Q: What does DFT (r2SCAN) give for disodium tungstate (Na2WO4) (space group Cmcm, No. 63)?
A: The average volume per atom is 15 Å^3/atom.
Measurements on Na2WO4 (Fd-3m) find a volume of 13.59 Å³/atom (298 K, diffraction).

Q: What does PBE+U give for MnNi2V3O9 (space group Cmc2_1, No. 36)?
A: The net magnetization is 0.8 Bohr magnetons per atom.

Task: estimate the DFT (PBE) result for CdZn2O3 (space group P3m1, No. 156).
Answer: cell length a 3.368 Å, unit cell dimension c 8.444 Å, theoretical density 5.830 g cm⁻³ and mean distance to the closest neighbouring atom 2.024 Å

Task: estimate the DFT (PBEsol) result for TiSi2O6 (space group C2, No. 5) (biaxially strained by +2% in the (100) plane).
Answer: largest O–ligand distance in the first coordination shell 1.805 Å

Task: estimate the DFT (LDA) result for In5ScN6 (space group Cm, No. 8).
Answer: electron effective mass 0.08 mₑ

Q: What does r2SCAN+rVV10 give for a two-dimensional structure of titanium dibromide (TiBr2) (+2.4% uniaxial strain along the shortest lattice vector, other dimensions fixed)?
A: The IP is 4.6 eV.

Task: estimate the DFT (r2SCAN) result for In2TeO (space group R-3m, No. 166).
Answer: density of states within about 0.2 eV of the Fermi energy 0.287 states/eV per atom and ⟨v_F⟩ 5.272 10⁵ m/s

Q: What does DFT (r2SCAN) give for Ti3Nb2C2N3 (space group Imm2) (-2.25% biaxial strain in the (001) plane)?
A: The largest C–ligand distance in the first coordination shell is 2.175 Å and the lattice strain Δd/d_0 of the (001) planes is 1.744 %.

Task: estimate the DFT (PBEsol) result for NaZnHCl2 (space group Pmmm, No. 47) (P = 10 GPa).
Answer: electron effective mass 0.70 mₑ

Q: What does DFT (LDA) give for ordered Hg0.25Zn0.75S (space group P3m1, No. 156)?
A: The computed lowest direct bandgap is 0.574 eV.

Q: What does DFT (LDA) give for TiNb3Li4 (space group Im-3m, No. 229) (biaxially strained by -2% in the (111) plane)?
A: The density of states within about 0.2 eV of the Fermi energy is 0.523 states/eV per atom, the energy difference ΔE with respect to the unstrained lattice is 7.022 meV atom⁻¹ and the mean in-plane stress (negative in compression) is -3.678 GPa.

Q: What does DFT (PBE) give for SiSn (space group P63/mmc) (remark: doubtful)?
A: The ⟨v_F⟩ is 9.800 10⁵ m/s.

Task: estimate the SCAN result for Ga6Se7 (space group P2_1/m, No. 11) (P = 8 GPa).
Answer: average volume per atom 19 Å^3/atom

Q: What does DFT (LDA) give for a two-dimensional structure of ordered Hf0.5Zr0.5Se2 (+3% uniaxial strain along the shortest lattice vector, other dimensions fixed)?
A: The minimum optical phonon frequency ω_min at the Γ point (imaginary modes negative) is 50.40 cm⁻¹.

Q: What does PET-MAD-S 1.6+D3(BJ) (machine-learned potential) give for NaLi3H8N4 (space group C2, No. 5) (P = 1.5 GPa)?
A: The minimum optical phonon frequency ω_min at the Γ point (imaginary modes negative) is -84.95 cm⁻¹.

Q: What does DFT (PBEsol) give for Th2Au (space group I4/mcm, No. 140)?
A: The density of states within about 0.2 eV of the Fermi energy is 1.228 states/eV per atom.

Q: What does MACE-MPA-0 (machine-learned potential) give for FePtB (space group Cm, No. 8)?
A: The formation energy per atom is -0.1 eV atom⁻¹.

Q: What does DFT (PBE) give for PZT 50/50 (Pb2ZrTiO6) (space group P4mm, No. 99) (-3% [110] uniaxial strain)?
A: The average volume per atom is 15 Å^3/atom.

Task: estimate the DFT (PBEsol) result for cobalt monoboride (CoB) (space group Pnma, No. 62) (biaxially strained by -1.5% in the (001) plane).
Answer: cell length a 5.002 Å, b 3.004 Å, unit cell dimension c 3.935 Å, theoretical density 7.836 g cm⁻³, mean distance to the closest neighbouring atom 1.943 Å and shortest Co–neighbor distance in the first coordination shell 2.054 Å
Experimentally, CoB (Pnma) has a = 5.25, b = 3.042, c = 3.956 Å (powder X-ray diffraction, on the paper's own axes). Experimentally, unstrained CoB (Pnma) has a density of 7.32 g/cm³ (theoretical density).

Task: estimate the PBE0 result for 1T-HfSe2 (space group P-3m1) (+1.2% shear strain between [11-20] and [0001]).
Answer: computed lowest direct bandgap 2.893 eV
As measured, unstrained HfSe2 (1T, P-3m1) has a smallest direct gap of 2.02 eV (reflectivity).

Q: What does DFT (PBE) give for Ba2TiO4 (space group I4/mmm)?
A: The average volume per atom is 16 Å^3/atom.
Measurements on Ba2TiO4 (P21/c) find a volume of 17.65 Å³/atom (diffraction).

Q: What does DFT (r2SCAN) give for PbMo3C2Ge2 (space group Cmm2, No. 35)?
A: The computed electronic band gap is 0.0 eV.

Q: What does DFT (PBEsol) give for monoclinic lanthanum tantalate (space group P2_1/c, No. 14) (-0.75% [100] uniaxial strain)?
A: The largest O–ligand distance in the first coordination shell is 2.040 Å and the average Poisson strain is 0.150 %.

Task: estimate the DFT (r2SCAN) result for Sc2AlN3 (space group P-3m1, No. 164) (-1.6% [0001] uniaxial strain).
Answer: computed electronic band gap 0.7 eV

Q: What does DFT (PBE) give for Pb6HgZnSe8 (space group P2/m, No. 10)?
A: The formation energy per atom is -0.5 eV atom⁻¹.

Q: What does HSE06@PBE give for ordered Mg0.5Zn0.5O (space group R3m, No. 160) (biaxially strained by +1.6% in the (0001) plane)?
A: The computed electronic band gap is 3.3 eV.
Experimentally, Mg0.5Zn0.5O (alloy, P63mc) has a band gap of 4.5 eV (film).

Q: What does RPBE give for MnFeCo2Ni4 (space group Pmm2, No. 25)?
A: The net magnetization is 1.5 Bohr magnetons per atom.

Task: estimate the PET-MAD-S 1.6+D3(BJ) (machine-learned potential) result for selenium (Se) (space group P3_121, No. 152) (remark: doubtful: it relaxed to a cell whose proportions differ from the given one's by over 8%).
Answer: single-crystal elastic constant C44 15.00 GPa and Poisson's ratio (Hill) 0.245
When it is measured, the C44 is 18.3 GPa (single crystal) and the Poisson's ratio is 0.27 (from measured elastic constants, ultrasonic).

Q: What does rSCAN give for MgZn4S3Se2 (space group R3m) (-1.6% biaxial strain in the (0001) plane)?
A: The directional harmonic mean hole mass ⟨1/m_h*⟩⁻¹ is 0.416 mₑ.

Q: What does DFT (PBE) give for Mn6IrPt (space group P-6m2, No. 187)?
A: The minimum optical phonon frequency ω_min at the Γ point (imaginary modes negative) is 48.06 cm⁻¹.

Q: What does DFT (PBE) give for Lu4S5O (space group Cm, No. 8)?
A: The average volume per atom is 21 Å^3/atom.

Q: What does PBE+U give for RbCoGe3O8 (space group C2)?
A: The cell length a is 9.361 Å, the b is 14.05 Å, the unit cell dimension c is 7.682 Å and the conventional unit cell angle β is 116.8 deg.